formula  symmetry  theory  remark  average volume per atom [Å^3/atom]  measured
Ba2CaPbGe4O12  I4/mmm, tetragonal  GGA-PBEsol  -  11.5  -
SrCaSi  Pnma, orthorhombic  GGA-PBEsol  -  29.3  volume = 30.63 Å³/atom (diffraction)
LiMnAs  P4/nmm, tetragonal  GGA-PBEsol  not the ground state  15.1  -
KFe2As2  I4/mmm, tetragonal  GGA-PBEsol  -  18.9  -
TiNbSi4  F222, orthorhombic  PET-OMat-S (machine-learned potential)  -  14.5  -
β-tin-type InSb  I-4m2  LDA  -  26.5  InSb (F-43m): volume = 33.98 Å³/atom (diffraction)
GeSc2SeTeS2  Imm2, orthorhombic  PET-OMAD-S (machine-learned potential)  -  22.7  -
InGaPAs  P3m1  PET-OMat-S (machine-learned potential)  -  25.1  -